DFT results

K2NaGaH6 in Fm-3m was studied in PBEsol, where its bulk modulus K equals 29 GPa.
tetragonal CsKPdH₂ in No. 107 was studied in HLE17, where its average electron effective mass equals 0.51 m_e.
A neutral Ag antisite on the Hf site in cubic HfAg₃S₄ in No. 215 (32-atom supercell, referenced to the pure elements) was studied in AM05 (remark: doubtful: it includes the strain energy of another functional's geometry), where its ΔEf equals 6.8 eV.
a (110)-oriented tetragonal ordered In₀.₆Ga₀.₄Te surface in No. 139 (12.1 Å thick film) was studied in r²SCAN+SOC (remark: doubtful: it includes the strain energy of another functional's geometry), where its surface energy σ equals 0.2 J/m².
The (100) surface of MgMnCu2S4 in I-42m (8.0 Å film) was studied in r²SCAN+rVV10, where its net magnetization equals 0.4 μB/atom.
The (100) surface of SrMgPdSi2 in I-4m2 (8.5 Å film) was studied in mBEEF (remark: doubtful), where its electronic DOS in a window of about ±0.2 eV centered on the Fermi energy equals 0.418 states/eV per atom.
tetragonal CrAg₃S₄ in No. 121 was studied in vdW-DF-C09, where its electronic DOS in a window of about ±0.4 eV centered on the Fermi energy equals 0.336 states/eV per atom, its spin polarization around the Fermi energy equals 67.96 % and its maximum local spin moment equals 1.170 μ_B.
A neutral Ag antisite on the Pd site in tetragonal CaPd₂Ag₄ in No. 139 (28-atom host supercell) was studied in optB86b-vdW, where its electronic DOS in a window of about ±0.4 eV centered on the Fermi energy equals 0.328 states/eV per atom.
Within DD-r²SCANH, Ge-site Pd in orthorhombic MgGeN₂ in No. 33 (on 1 of 8 sublattice sites) (remark: doubtful) is found to have a calculated widest band gap in the vicinity of the Fermi level of 1.972 eV. When MgGeN2 (Pna21) is measured, the band gap is 4.28 eV (film, optical transmittance).
A neutral vacant Th site in trigonal ThPtAl in No. 157 (54-atom supercell, referenced to the pure elements) was studied in PET-OMat-S (machine-learned potential), where its ΔEf equals 3.1 eV.
a (100)-oriented tetragonal RaBe₂P₂ surface in No. 139 (11.3 Å thick film) was studied in HISS, where its calculated minimum direct band gap equals 1.170 eV.
Fe5Ag3PtNi in Pmm2 was studied in HSE06, where its net magnetization equals 1.7 μB/atom.
Within TASK, C-site B in monoclinic Y₆C₂PS₃ in No. 12 (on 1 of 6 sublattice sites) is found to have an electronic DOS in a window of about ±0.4 eV centered on the Fermi energy of 0.128 states/eV per atom.
Within LDA, tetragonal VWCr₂ in No. 123 is found to have an electronic DOS in a window of about ±0.4 eV centered on the Fermi energy of 0.631 states/eV per atom.
Within PBEsol0, orthorhombic KNa₂P in No. 59 is found to have a calculated widest band gap in the vicinity of the Fermi level of 1.440 eV and a calculated HOMO-LUMO gap of 1.440 eV.
monoclinic MgSnP₂O₈ in No. 12 was studied in HSE12s, where its calculated widest band gap in the vicinity of the Fermi level equals 5.458 eV and its calculated HOMO-LUMO gap equals 5.458 eV.
Within PET-MAD-S 1.6+D3(BJ) (machine-learned potential), tetragonal CdPbP₂ in No. 122 is found to have a ΔEf of 0.0 eV atom⁻¹.
Within PBEsol, a neutral vacant In site in tetragonal Sc₂InAlN₄ in No. 123 (32-atom supercell, referenced to the pure elements) is found to have a ΔEf of 3.9 eV.
Within LDA, tetragonal NiAl₂O₄ in No. 141 is found to have an electronic DOS in a window of about ±0.4 eV centered on the Fermi energy of 0.447 states/eV per atom, a spin polarization around the Fermi energy of -99.25 % and a maximum local spin moment of 1.538 μ_B.
Within PBEsol, a (010)-oriented monoclinic Rb₂Cd₂OSe₂ surface in No. 12 (6.4 Å thick film) is found to have a surface energy σ of 0.4 J/m².
Within r2SCAN, Ge substituting for Si (next to 4 Hf, 2 Si and 3 Zr) in HfZrSi2 in Amm2 (1 in 12) is found to have a substitution energy of 0.3 eV.
tetragonal ScRuC₂ in No. 129 was studied in r2SCAN, where its atomic volume equals 12 Å3/atom.
Within r²SCAN+rVV10, Y3AlC3 in Pmma is found to have an electronic DOS in a window of about ±0.4 eV centered on the Fermi energy of 0.288 states/eV per atom.
a (110)-oriented tetragonal Co₈Si surface in No. 139 (15.6 Å thick film) was studied in PBEsol, where its electronic DOS in a window of about ±0.2 eV centered on the Fermi energy equals 1.167 states/eV per atom, its spin polarization around the Fermi energy equals -61.58 % and its maximum local spin moment equals 1.662 μ_B.
Within HSE12s, a (11-20)-oriented trigonal BeZnTe₂ surface in No. 156 (8.2 Å thick film) is found to have an electron affinity of 3.0 eV.
Au-site Hf in L12 Au₃Cu (on 1 of 24 sublattice sites) was studied in r²SCAN+D3(BJ)-ATM, where its substitution energy equals -1.2 eV.
Within PBEsol, monoclinic Hf₆FeNi in No. 12 is found to have an electronic DOS in a window of about ±0.4 eV centered on the Fermi energy of 1.032 states/eV per atom.
Within SevenNet-l3i5 (machine-learned potential), a neutral Al vacancy in In3AlN4 in Pmm2 (32-atom cell, from the pure elements) is found to have a ΔEf of 8.7 eV.
Cs2N3Br in P4/mbm was studied in M06-SX, where its calculated Eg equals 5.3 eV.
a (100)-oriented tetragonal PbTe₂ surface in No. 140 (3.4 Å thick film) was studied in MS1 (remark: doubtful: it includes the strain energy of another functional's geometry), where its surface energy σ equals 0.3 J/m².
Within HSE06, a (111)-oriented cubic CrIr₃ surface in No. 221 (6.5 Å thick film) is found to have an electronic DOS in a window of about ±0.2 eV centered on the Fermi energy of 0.608 states/eV per atom and a maximum local spin moment of 3.340 μ_B.
a (100)-oriented monoclinic TaW₅ surface in No. 12 (19.0 Å thick film) was studied in HSE06, where its work function Φ equals 4.1 eV.